First-principles data

Within r²SCAN, Mn4FePtNi4 in P4mm (under biaxial strain of +1.6% in the (001) plane, other dimensions fixed) is found to have a magnetic moment per atom of 2.19 μB per atom.
Co3AgAl4 in P3m1 was studied in rVV10, where its magnetic moment per atom equals 0.42 μB per atom.
L10 CoNi in P4/mmm (started as Cmmm) was studied in WC, where its magnetic moment per atom equals 1.16 μB per atom. When CoNi (alloy, Fm-3m) is measured, the saturation moment per atom is 1.235 μB (magnetic induction).
Within TASK, Sr2ReCdO6 in Fm-3m is found to have a magnetic moment per atom of 0.10 μB per atom.
Within SOGGA, MnIrCoSn in F-43m is found to have a magnetic moment per atom of 1.25 μB per atom.
Within TASK, MgV2O5 in Cmcm (external pressure of 12 GPa) is found to have a magnetic moment per atom of 0.25 μB per atom.
Within rMS-RPBEl, CeGa in Cmcm (under biaxial strain of +1% in the (001) plane) is found to have a magnetic moment per atom of 0.56 μB per atom.
Fe2CoB2 in Immm (external pressure of 5 GPa) was studied in LDA, where its magnetic moment per atom equals 0.67 μB per atom.